Computed values

formula; symmetry; system; experiment; theory; net moment [μB per atom]
FePd3B4; #6; -; -; DFT (PBEsol); 0.12
Sc2Ni2N3Br3; #187; -; -; DFT (PBE); 0.24
RhCo; R-3m; at 8 GPa; -; r2SCAN meta-GGA; 1.36
MnCoGa2; #225; -; saturation moment per atom = 0.335 μB (5 K, magnetometry); rSCAN; 1.04